Simulation summary

DFT (r2SCAN) gives Ag2 Al2 Cu3 (R3m, no. 160) a unit-cell edge length a of 2.781 Å and a lattice constant c of 44.84 Å.
DFT (r2SCAN) gives a niobium atom occupying a titanium lattice site (NbTi) (3-fold site) in ε-titanium(II) oxide (1 of 18 replaced) a unit-cell edge length a of 4.994 Å, a lattice constant c of 2.869 Å, an average distance from the dopant site to its 3 nearest neighbors of 2.021 Å and a ΔV_atom/V_atom of 0.708 %.
DFT (r2SCAN) gives Au4 Ta1 (C2/m, no. 12) a unit-cell edge length a of 9.041 Å, a b-axis lattice constant of 4.232 Å and a lattice constant c of 6.385 Å.
DFT (r2SCAN) predicts that a lutetium atom occupying a calcium lattice site (LuCa) in cubic antiperovskite Ca3SnO (1 of 21 replaced) has a unit-cell edge length a of 4.807 Å, an average distance from the dopant site to its 2 nearest neighbors of 2.268 Å and a ΔV_atom/V_atom of -0.653 %.
r²SCAN+D3(BJ) predicts that an indium atom occupying a silicon lattice site (InSi) in SiS2 (silicon(IV) sulfide) (P21/c, no. 14) (doped with 6.25% indium) has a unit-cell edge length a of 6.249 Å, a b-axis lattice constant of 7.779 Å, a lattice constant c of 5.889 Å, an average distance from the dopant site to its 4 nearest neighbors of 2.457 Å and a ΔV_atom/V_atom of 1.215 %.
hybrid DFT (HSE06) gives a sulfur atom occupying an oxygen lattice site (SO) (site 7 of 8) in Ag1 Nb3 O8 (Cm, no. 8) (doped with 4.17% sulfur) a unit-cell edge length a of 13.25 Å, a b-axis lattice constant of 3.853 Å, a lattice constant c of 7.320 Å, an average distance from the dopant site to its 3 nearest neighbors of 2.438 Å and a ΔV_atom/V_atom of 3.291 %.
DFT (PBEsol) gives Pt substituting for Co in Fe7Co (Fmmm) (1 in 4) (remark: doubtful) a unit-cell edge length a of 4.827 Å, a b-axis lattice constant of 7.077 Å, a lattice constant c of 9.660 Å, an average distance from the dopant site to its 12 nearest neighbors of 2.508 Å and a ΔV_atom/V_atom of 1.889 %.
DFT (PBEsol) predicts that a manganese atom occupying a vanadium lattice site (Mn_{V}) in N4 Ti4 V1 (I4/m, no. 87) (1 of 4 replaced) has a unit-cell edge length a of 6.522 Å, a lattice constant c of 4.207 Å, an average distance from the dopant site to its 4 nearest neighbors of 2.019 Å and a ΔV_atom/V_atom of -0.432 %.
DFT (r2SCAN) predicts that Ti4C3O (Cmmm) has a unit-cell edge length a of 6.122 Å, a b-axis lattice constant of 8.618 Å and a lattice constant c of 3.038 Å.
DFT (r2SCAN) predicts that a gold atom occupying a cadmium lattice site (AuCd) in Be1 Cd4 Te5 (I-4, no. 82) (1 of 12 replaced) has a unit-cell edge length a of 10.00 Å, a lattice constant c of 6.368 Å, an average distance from the dopant site to its 4 nearest neighbors of 2.741 Å and a ΔV_atom/V_atom of -1.157 %.
DFT (r2SCAN) predicts that Al4 Ga2 Pt1 Y1 (P4/mmm, no. 123) has a unit-cell edge length a of 4.173 Å, a lattice constant c of 8.334 Å, a mass density of 6.080 g/cm^3, a mean nearest-neighbour (NN) spacing of 2.578 Å and a mean nearest-neighbour (NN) distance of platinum for a coordination number of 8 of 2.527 Å.
DFT (r2SCAN) gives Ir substituting for Ga in InGaZnO4 (R3m) (1 in 4) a unit-cell edge length a of 3.344 Å, a lattice constant c of 25.76 Å, an average distance from the dopant site to its 5 nearest neighbors of 2.043 Å and a ΔV_atom/V_atom of 2.016 %.
DFT (r2SCAN) predicts that a ruthenium atom occupying a manganese lattice site (RuMn) in Mn1 Na1 O4 Rb2 (P21/m, no. 11) (1 of 4 replaced) has a unit-cell edge length a of 5.974 Å, a b-axis lattice constant of 5.990 Å, a lattice constant c of 7.885 Å, an average distance from the dopant site to its 4 nearest neighbors of 1.825 Å and a ΔV_atom/V_atom of 1.959 %.
DFT (r2SCAN) gives In substituting for Sn in AgCuHgSnS4 (I-4) (1 in 4) a unit-cell edge length a of 5.721 Å, a lattice constant c of 11.20 Å, an average distance from the dopant site to its 4 nearest neighbors of 2.475 Å and a ΔV_atom/V_atom of -0.083 %.
hybrid DFT (HSE06) gives baddeleyite-type TaNO a unit-cell edge length a of 4.966 Å, a b-axis lattice constant of 5.027 Å, a lattice constant c of 5.170 Å and a cell angle beta (conventional cell) of 99.72 °. When it is measured, a = 4.968, b = 5.037, c = 5.185 Å (powder, on the paper's own axes).
DFT (PBEsol) predicts that a mercury atom occupying an indium lattice site (HgIn) (site 3 of 3) in Al1 In6 P1 Sb6 (P1, no. 1) (1 of 12 replaced) has a unit-cell edge length a of 6.346 Å, a b-axis lattice constant of 7.783 Å, a lattice constant c of 10.06 Å, an average distance from the dopant site to its 4 nearest neighbors of 2.767 Å and a ΔV_atom/V_atom of -0.806 %.